First-principles data

Within HSE06@PBE, InGa5P3As3 [P3m1] is found to have a calculated smallest direct gap of 1.196 eV. ZrTiO4 [P21/m] was studied in PW91, where its calculated smallest direct gap equals 2.823 eV. When ZrTiO4 (alloy, Pbcn) is measured, the band gap is 3.65 eV (diffuse reflectance at room temperature). Within PBEsol+D3(BJ), In2AlGaSSe3 [P3m1] (+1.6% uniaxial strain along [1-100]) is found to have a calculated smallest direct gap of 0.445 eV. BaTiO₂S [Pmm2] was studied in DFT (PBE), where its calculated smallest direct gap equals 1.450 eV.